Calculated properties

| compound | symmetry | case | measured | theory | remark | result |
|---|---|---|---|---|---|---|
| triple perovskite barium cobalt tantalate | - | - | - | HSE | - | maximum site-projected spin moment 2.708 μ_B |
| FrCrSe2(11-20) | R-3m | film thickness 7.7 Å | - | HSE | - | maximum site-projected spin moment 3.325 μ_B |
| Na2AcYS4 | P2/m | As_S center (next to 2 Ac, 3 Na and 1 Y), 1 of 16 replaced | - | r²SCAN | doubtful: differences from other cells or methods may come from unequal k-meshes, smearings or other settings | maximum site-projected spin moment 0.562 μ_B |
| iron metagermanate clinopyroxene(0 0 1) | C2/c | film thickness 10.0 Å | - | EV93 | - | maximum site-projected spin moment 3.622 μ_B |
| Mn3Sn(0001) | P63/mmc | film thickness 4.2 Å | - | GGA-PBEsol | - | maximum site-projected spin moment 2.383 μ_B |
| VPt3S2Se6 | - | freestanding sheet | - | WC | - | maximum site-projected spin moment 1.122 μ_B |
| KFeMo2O8 | P-3m1 | (10-10) surface, 4.9 Å film | - | HSE12 | doubtful: the cell's symmetry or starting geometry may have kept it from a lower structure | maximum site-projected spin moment 2.796 μ_B |
| Cu2FeAlO4(10-10) | P-3m1 | film thickness 12.2 Å | - | HSE | - | maximum site-projected spin moment 4.152 μ_B |
| AgNCO | P21/m | Ge substituting for O, 1 in 8 | - | r2SCAN+D3(BJ) | doubtful: the result may have an error that comes from the set-up or the analysis | maximum site-projected spin moment 0.209 μ_B |
| NiFe(0 0 1) | I41/amd | film thickness 12.4 Å | - | PBEsol+SOC | - | maximum site-projected spin moment 3.010 μ_B; magnitude of the largest atomic orbital magnetic moment 0.077 μ_B |
| ZrNiInSe3 | Cmcm | Co_Ni center, 1 of 6 replaced | - | HSE | - | maximum site-projected spin moment 2.432 μ_B |
| CaMnF6 | C2/m | - | - | TM | - | maximum site-projected spin moment 2.667 μ_B |
| nickel aluminum oxide (NiAl2O4) | Fd-3m | Mo_Ni center, 1 of 4 replaced | - | GGA-PBEsol | doubtful: differences from other cells or methods may come from unequal k-meshes, smearings or other settings | maximum site-projected spin moment 1.252 μ_B |
| HfFeCo4 | F-43m | - | - | HSE | - | maximum site-projected spin moment 3.335 μ_B |
| vanadium(III) chloride (VCl3) | P-31m | freestanding sheet, 1 layer thick | - | r²SCAN | - | maximum site-projected spin moment 1.817 μ_B |
| ScInCrF6(1 0 0) | C2 | film thickness 5.8 Å | - | HSE | - | maximum site-projected spin moment 3.299 μ_B |
| MoGaO4 | I41md | - | - | BEEF-vdW | - | maximum site-projected spin moment 0.869 μ_B |
| nickel trifluoride (NiF3) | - | film, in (11-20) orientation,, ca. 10 Å thick | - | r²SCAN | - | maximum site-projected spin moment 1.009 μ_B |
| nickel(II) tungstate (NiWO4) | P21/c | (0 0 1) surface plane, film thickness 10.0 Å | - | TASK | - | maximum site-projected spin moment 1.692 μ_B |
| RbGdO2(11-20) | R-3m | film thickness 5.3 Å | - | HISS | - | maximum site-projected spin moment 6.931 μ_B |
| KVSe2 | P63/mmc | (11-20) surface, 3.5 Å film | - | WC | - | maximum site-projected spin moment 2.213 μ_B |
| ZnVO3(0 0 1) | P-1 | film thickness 5.0 Å | - | GGA-PBEsol | - | maximum site-projected spin moment 0.733 μ_B |
| ZnMoF6 | C2/m | - | - | LDA (VWN) | - | maximum site-projected spin moment 1.237 μ_B |
| CsRb2Au3As2 | R-3m | neutral As vacancy, 32-atom cell | - | TASK | - | maximum site-projected spin moment 0.016 μ_B |
| stannite copper cobalt tin selenide | - | - | - | r²SCAN | - | maximum site-projected spin moment 2.312 μ_B |
| zircon gadolinium vanadate | - | - | - | r²SCAN | - | maximum site-projected spin moment 6.751 μ_B |
| Cu2NiO3(1 0 0) | Pmmn | film thickness 3.9 Å | - | HSE | not the ground state | maximum site-projected spin moment 1.717 μ_B |
| Li3CeBi2(10-10) | P-3m1 | film thickness 12.1 Å | - | PBEsol+SOC | - | maximum site-projected spin moment 0.900 μ_B; magnitude of the largest atomic orbital magnetic moment 0.848 μ_B |
| FeVO4 | Imma | - | FeVO4 (P-1): ordered moment = 4.51 μB (for Fe, the largest of three sites, along the ellipse's major axis, at 2 K, by neutron diffraction) | GGA-PBEsol | - | maximum site-projected spin moment 3.527 μ_B |
| Ag3MnF7(0 1 0) | Cm | film thickness 10.6 Å | - | GGA-PBEsol | - | maximum site-projected spin moment 2.488 μ_B |
| cerium(III) bromide (CeBr3) | P63/m | (0001) surface plane, film thickness 12.9 Å | - | HSE | - | maximum site-projected spin moment 0.996 μ_B |
| CoAg3Al3(11-20) | R3m | film thickness 7.1 Å | - | r²SCAN | - | maximum site-projected spin moment 1.866 μ_B |